DFT results

Crystal & Symmetry & Case & Functional & Remark & Result & measured \\
\hline
bismuth monotelluride & R3̄m & +1.5% (0001) biaxial strain & GFN1-xTB (tight binding) & doubtful: it relaxed to a cell whose proportions differ from the given one's by over 8% & V/N 28.4 Å^3/atom & unstrained BiTe (P-3m1): volume = 33.94 Å³/atom (diffraction) \\
TaMoTe₄ & P6̄m2 & - & rev-vdW-DF2 & - & formation energy from the elements -0.28 eV/atom & - \\
Nb₄Ta₂AsP₅ & Imm2 & - & r2SCAN & - & V/N 16.2 Å^3/atom & - \\
rh-indium oxide & - & - & LDA & - & calculated E_gap 0.77 eV & band gap = 3.0 eV (corundum type, approximate) \\
scacchite (MnCl2) & R-3m & - & r2SCAN+rVV10 & not the ground state & V/N 22.6 Å^3/atom & - \\
InPt₂YAs & P4/nmm & - & PET-MAD-S 1.6 (machine-learned potential) & - & V/N 20.8 Å^3/atom & - \\
CrMoS₄ & P6̄m2 & - & PBE+D3(BJ) & without LO-TO splitting & highest phonon wavenumber at q = 0 (without LO–TO splitting) 500 cm^-1 & - \\
CuAgCo & P3m1 & - & PBEsol & - & V/N 13.0 Å^3/atom & - \\